DFT results

We ran PBE0@PBE on the (11-20) surface of Al2AsSb (R3m) (6.3 Å film) and found that its conduction band minimum below the vacuum level is 4.5 eV.
When Mo2CoNi (Pmmm) is calculated with DFT-LDA, the average volume per atom is 12 Å^3/atom.
When an aluminum atom occupying a germanium lattice site (Al_Ge) in SnGeO₄ (Pmn2₁) (1 in 4) is calculated with DFT-LDA (remark: doubtful: it includes the strain energy of another functional's geometry), the substitutional energy is -2.3 eV.
When a neutral S interstitial in Pb2SnS2Te (P3m1) (24-atom cell) is calculated with GGA-PBE, the maximum host-atom displacement is 0.952 angstrom.
We ran r2SCAN+rVV10 on substitutional antimony (Sb_Te) (site 2 of 2) in Te (tellurium) (C2) (under +1.5% of biaxial strain in the (11-20) plane, 1 in 24) (remark: doubtful: it includes the strain energy of another functional's geometry) and found that its substitutional energy is 0.1 eV.
When SiO₂ (silica) (I4̄) is calculated with SevenNet-0 (machine-learned potential), the average volume per atom is 17 Å^3/atom. In the lab, SiO2 (P3221) shows a volume of 12.54 Å³/atom (diffraction).
We ran r2SCAN meta-GGA on Mg₂ZnCd₅O₈ (Cm) and found that its formation energy per atom is -1.7 eV atom⁻¹.
We ran r2SCAN meta-GGA on YPdGe (F-43m) and found that its computed VBM–CBM gap is 0.0 eV.
We ran PBE+D3(BJ) on BaSrPb₆ (Fm3̄m) and found that its aggregate shear-wave velocity V_S is 1.553 km/s and its θ_D from elastic constants is 160.8 K. Experimentally, Ba0.5Sr0.5Pb3 (alloy, P63/mmc) has a Debye temperature of 127 K (calorimetric, low-temperature Cp/T against T^2 fit).
We ran r2SCAN meta-GGA on a neutral silicon-site vacancy (V_Si) (site 1 of 4) in SnSi₄Ge₅ (R3m) (30-atom cell, from the pure elements) (remark: doubtful: it includes the strain energy of another functional's geometry) and found that its defect formation energy is 3.0 eV.
When a zinc atom occupying a copper lattice site (Zn_Cu) (next to 2 Al and 10 Cu) in Cu₅Al₃ (C2/m) (1 in 15) is calculated with SCAN, the density of states within about 0.4 eV of the Fermi energy is 0.267 states/eV per atom.
We ran rev-vdW-DF2 on a gallium atom occupying a tin lattice site (Ga_Sn) in cotunnite-type stannous chloride (1 in 8) and found that its total magnetization of the cell is 0.999 μB and its maximum spin magnetic moment on a single atom is 0.380 μB.
We ran GGA-PBEsol on HfNbN₂(010) surface (C2/m) (7.7 Å film) and found that its density of states within about 0.2 eV of the Fermi energy is 0.606 states/eV per atom.
We ran PBE0 on Si3GeC4 (P-43m) (remark: doubtful: it includes the strain energy of another functional's geometry) and found that its mixing enthalpy with respect to F4̄3m SiC and F4̄3m GeC is 7.398 meV/atom.
We ran r2SCAN meta-GGA on TiVSi₄(010) surface (Amm2) (6.9 Å film) and found that its surface formation energy is 1.9 J/m².
When ScBiO₃ (R3c) is calculated with GGA-PBEsol, the length of lattice vector a is 5.718 angstrom and the unit-cell parameter c is 14.31 angstrom.